Simulation summary

Q: What does optB86b-vdW give for LiOH·H2O (Cmc21)?
A: The cell volume per atom is 8 Å3/atom.
Measurements on LiH3O2 (C2/m) find a volume of 7.59 Å³/atom (diffraction).

Task: estimate the GGA-PBE result for LaGd2O3Cl3 (Pmmn).
Answer: cell volume per atom 19 Å3/atom

Task: estimate the r²SCANh result for NaO₆PrTc₂ (#31).
Answer: cell volume per atom 12 Å3/atom

Q: What does r²SCAN give for Zr3Ti2PtSn3 (P63/mcm)?
A: The cell volume per atom is 21 Å3/atom.

Task: estimate the r²SCAN+rVV10 result for LiN₂Nb (#62).
Answer: cell volume per atom 12 Å3/atom

Q: What does r²SCAN give for Sr5PdSn4 (P-1)?
A: The cell volume per atom is 34 Å3/atom.

Task: estimate the GGA-PBE result for strontiofluorite (F₂Sr).
Answer: cell volume per atom 17 Å3/atom
As measured, it has a volume of 15.54 Å³/atom (diffraction).

Q: What does r²SCAN+U give for CCl₆Mn₅ (#216)?
A: The cell volume per atom is 26 Å3/atom.